HLE17 predicts that rhombohedral NaLuAg2Cl6 (R3, rhombohedral) (under 6 GPa pressure) (remark: doubtful) has a hole mass (harmonic mean over directions) of 1.619 m_e.

r2SCAN gives karrooite (MgTi2O5) (Cmcm, orthorhombic) (biaxial ε∥ = +0.8%, (010) plane) (remark: doubtful) a hole mass (harmonic mean over directions) of 1.113 m_e.

r2SCAN gives orthorhombic Li2HgGeS2Se2 (Fmm2, orthorhombic) (biaxial ε∥ = +1%, (001) plane) (remark: doubtful) a hole mass (harmonic mean over directions) of 0.591 m_e.

PBEsol gives orthorhombic Mg3STe2 (Imm2, orthorhombic) a hole mass (harmonic mean over directions) of 0.684 m_e.

r2SCAN predicts that orthorhombic Sr2In2S5 (Ima2, orthorhombic) has a hole mass (harmonic mean over directions) of 0.506 m_e.

PBEsol gives monoclinic Si (C2/m, monoclinic) (+3.6% equibiaxial strain in (010), other strain components zero) a hole mass (harmonic mean over directions) of 0.243 m_e, an energy relative to the unstrained cell of 33.15 meV/atom and a mean in-plane stress, positive in tension of 6.573 GPa. In experiments on unstrained Si (Fd-3m), the hole mass is 0.52 m_e (density-of-states, heavy and light bands, split-off band excluded).

r2SCAN gives monoclinic ZrS3 (P2_1/m, monoclinic) (shear strain of +4.5% between the [001] and [010] directions) (remark: doubtful) a hole mass (harmonic mean over directions) of 0.758 m_e. In experiments on unstrained ZrS3 (P21/m), the hole mass is 0.49 m_e (along a, nano-ARPES).

r2SCAN predicts that C8H8I4 (P21/c) (+2% uniaxial strain along [010]) has a hole mass (harmonic mean over directions) of 1.322 m_e.